Formula  Symmetry  Case  Theory  Remark  Result  observed
ordered Na0.5Li0.5HgTe  P-3m1, #164  -  GGA-PBE  -  volume 28.2 Å³ per atom  -
Ta2O5  Cm  +2.25% shear strain between [001] and [010]  DFT-LDA  -  hole conductivity effective mass (directional harmonic mean) 2.237 mₑ; E(ε) − E(0) 1.312 meV per atom; shear stress σ_s 1.496 GPa  -
NbW3S4Se4  P3m1, #156  -  GFN1-xTB (tight binding)  -  mean density of states in a window of roughly ±0.4 eV centred on E_F 0.285 states/eV per atom; Hill shear modulus 29.56 GPa; modulus of elasticity (Hill average) 75.68 GPa; elastic tensor component C11 172.0 GPa; elastic tensor component C12 30.46 GPa; elastic tensor component C13 13.25 GPa  -
ordered W0.25Mo0.75S2  P-6m2, #187  biaxially strained by -1.6% in the (0001) plane  GFN1-xTB (tight binding)  doubtful: it relaxed to a cell whose proportions differ from the given one's by over 8%  volume 17.1 Å³ per atom  -
ordered In0.25Ga0.25Al0.5P  P-42m, #111  -  PET-OMAD-S (machine-learned potential)  -  volume 21.5 Å³ per atom  -
RuCoSi2  P4/mmm, #123  -  PET-OMat-S (machine-learned potential)  without LO-TO splitting  top zone-centre optical mode 455 cm⁻¹  -
In7N4P3  R3m, #160  -  PET-MAD-S 1.6 (machine-learned potential)  -  compression modulus 95 GPa  -
Au2Bi  Fd-3m  at 1 GPa  GGA-PBE  -  cell parameter a 8.056 angstrom; D_calc 15.32 g/cm3; average nearest-neighbor distance ⟨d_NN⟩ 3.012 angstrom; distance from bismuth to the closest atom in its first coordination shell 3.340 angstrom; maximum first-shell bond length around bismuth 3.488 angstrom; relative volume change -0.954 %  Au2Bi (maldonite, Fd-3m) at ambient pressure: a = 7.958 Å, density = 15.46 g/cm³ (directly measured)
ordered Mg0.5Zn0.5Te  P3m1, #156  biaxially strained by +0.8% in the (0001) plane  HSE03  -  calculated energy band gap 2.00 eV  -
cubic perovskite lanthanum titanium trioxide  -  -  GGA-PBE  -  volume 12.4 Å³ per atom  volume = 12.05 Å³/atom (diffraction)
HfTi2W3N6  P3m1, #156  -  rev-vdW-DF2  -  calculated energy band gap 0.00 eV  -
LaBiAl2O6  P42/mcm  at 16 GPa  r²SCAN  -  volume 10.1 Å³ per atom  -
Pb2Zr2N3F3  Pmmm  -  PET-MAD-S 1.6 (machine-learned potential)  -  heat of formation -1.74 eV/atom  -
RbV2O5  Pmmn, #59  -  WC  -  total magnetic moment per atom 0.12 μ_B/atom  -
FeB-type TiSi  Pnma  +2% uniaxial strain along [001]  r²SCAN  -  wavenumber of the lowest-lying optical phonon at the Brillouin zone centre (negative if imaginary) 167.8 cm⁻¹  -
scandium(III) selenide  Pnma, #62  biaxially strained by +2% in the (100) plane  GGA-PBE  -  volume 21.9 Å³ per atom  -